Calculated properties

## titanium(IV) sulfide (TiS2) (P4_2/mnm, tetragonal), at 4 GPa
PBEsol results
remark: without LO-TO splitting
ω_max(Γ): 427 cm⁻¹

## LiK2I2Br (Immm, orthorhombic)
r²SCAN results
remark: without LO-TO splitting
ω_max(Γ): 203 cm⁻¹

## PbSn2Si (P3m1, trigonal), on the lattice of Sn2GeSi
PET-OMat-S (machine-learned potential) results
remark: without LO-TO splitting
ω_max(Γ): 461 cm⁻¹

## HfCo2Si2 (I4/mmm, tetragonal), at 6 GPa
PBEsol results
remark: without LO-TO splitting
ω_max(Γ): 563 cm⁻¹

## CrPb2SbO6 (C2/m, monoclinic)
r²SCAN results
remark: without LO-TO splitting
ω_max(Γ): 757 cm⁻¹

## AlScCl6 (C2, monoclinic), on the lattice of YAlCl6
optB88-vdW results
remark: without LO-TO splitting
ω_max(Γ): 368 cm⁻¹

## Al6CuRu (Fm-3m, cubic)
PET-OMAD-S (machine-learned potential) results
remark: without LO-TO splitting
ω_max(Γ): 408 cm⁻¹

## Pb2SSe (I4_1/amd, tetragonal)
r²SCAN results
remark: without LO-TO splitting
ω_max(Γ): 175 cm⁻¹

## Hf2ScN (P63/mmc), +2.4% uniaxial strain along [11-20], other dimensions held
r²SCAN results
remark: without LO-TO splitting
ω_max(Γ): 478 cm⁻¹

## Al3In4As2Sb5 (R3m, rhombohedral), +3% uniaxial strain along [0001]
MACE-MPA-0 (machine-learned potential) results
remark: without LO-TO splitting
ω_max(Γ): 298 cm⁻¹

## Sn2S2SeTe (P3m1, trigonal), on the lattice of Ti2S2SeTe
LDA results
remark: without LO-TO splitting
ω_max(Γ): 359 cm⁻¹

## Ti2WB6 (R-3m)
r²SCAN results
remark: without LO-TO splitting
ω_max(Γ): 877 cm⁻¹

## KHBr2 (R-3m, rhombohedral), on the lattice of KHCl2
PBEsol results
remark: without LO-TO splitting
ω_max(Γ): 1181 cm⁻¹

## SnIn (P4/mmm, tetragonal), -2% uniaxial strain along [100]
optPBE-vdW results
remark: doubtful: the k-mesh, or the interpolation on it, may be too coarse; without LO-TO splitting
ω_max(Γ): 83 cm⁻¹

## Al5P2As3 (I-4m2, tetragonal)
r²SCAN results
remark: without LO-TO splitting
ω_max(Γ): 451 cm⁻¹

## Al3In2As3P2 (R3m, rhombohedral), -1% biaxial strain in the (0001) plane
PBEsol results
remark: without LO-TO splitting
ω_max(Γ): 445 cm⁻¹

## KBrCl2 (P6_3/mmc, hexagonal)
r²SCAN results
remark: without LO-TO splitting
ω_max(Γ): 301 cm⁻¹

## NiLaAs (I4_1md, tetragonal), on the lattice of LaPtAs
PBEsol results
remark: without LO-TO splitting
ω_max(Γ): 197 cm⁻¹

## Sn4PtIr (P4/mmm, tetragonal), +0.8% biaxial strain in the (001) plane
SG4 results
remark: without LO-TO splitting
ω_max(Γ): 193 cm⁻¹

## BiYMn2O6 (R3, rhombohedral)
r²SCAN results
remark: without LO-TO splitting
ω_max(Γ): 534 cm⁻¹

## Hg2CdMgSe4 (I-42m, tetragonal), -1.6% uniaxial strain along [100]
PBEsol results
remark: without LO-TO splitting
ω_max(Γ): 272 cm⁻¹

## SnIn2Rh2 (P-3m1, trigonal), +1.5% biaxial strain in the (0001) plane
PBEsol results
remark: without LO-TO splitting
ω_max(Γ): 203 cm⁻¹

## CoSrO6I (P312, trigonal)
PBEsol results
remark: without LO-TO splitting
ω_max(Γ): 674 cm⁻¹

## GaCu2Mg (Fm-3m, cubic)
PET-OMAD-S (machine-learned potential) results
remark: without LO-TO splitting
ω_max(Γ): 281 cm⁻¹

## LiRb4I5 (R-3m, rhombohedral)
PBEsol results
remark: without LO-TO splitting
ω_max(Γ): 210 cm⁻¹

## Sn3Ti2S7Se3 (P3m1, trigonal)
MACE-MPA-0+D3(BJ) (machine-learned potential) results
remark: without LO-TO splitting
ω_max(Γ): 362 cm⁻¹

## AlCuFe (P4/nmm, tetragonal)
HSE06 results
remark: without LO-TO splitting
ω_max(Γ): 298 cm⁻¹

## Ta3W2Mo (P3m1)
PBEsol results
remark: without LO-TO splitting
ω_max(Γ): 232 cm⁻¹

## Cs2CaMgF6 (Fm-3m)
r2SCAN+D3(BJ) results
remark: without LO-TO splitting
ω_max(Γ): 432 cm⁻¹

## AgScY2 (P4mm, tetragonal)
HSE06 results
remark: without LO-TO splitting
ω_max(Γ): 166 cm⁻¹

## rock-salt BaTe (Fm-3m), +3% biaxial strain in the (110) plane, other dimensions held
PBEsol results
remark: without LO-TO splitting
ω_max(Γ): 88 cm⁻¹

## zinc-blende aluminum arsenide, +2% biaxial strain in the (111) plane
PBEsol+D4 results
remark: without LO-TO splitting
ω_max(Γ): 353 cm⁻¹
experiment: unstrained AlAs (zinc blende, F-43m): highest zone-centre phonon 363 cm⁻¹ (Raman)